{"compound": "PbZn2O3", "space_group": "No. 71", "system": "P = 10 GPa", "method": "TASK", "calculated smallest direct gap [eV]": 2.904}
{"compound": "Se", "space_group": "No. 20", "method": "DD-RSH-CAM", "calculated smallest direct gap [eV]": 1.993, "experiment": "Se (P3221): smallest direct gap 1.95 eV (at an unstated temperature)"}
{"compound": "Bi2Sb2SeTe5", "space_group": "No. 8", "system": "+4.5% shear deformation between [100] and [010]", "method": "PBEsol+D3", "calculated smallest direct gap [eV]": 0.172}
{"compound": "Ca2MoO5", "space_group": "No. 107", "method": "DD-r2SCANH", "calculated smallest direct gap [eV]": 6.647}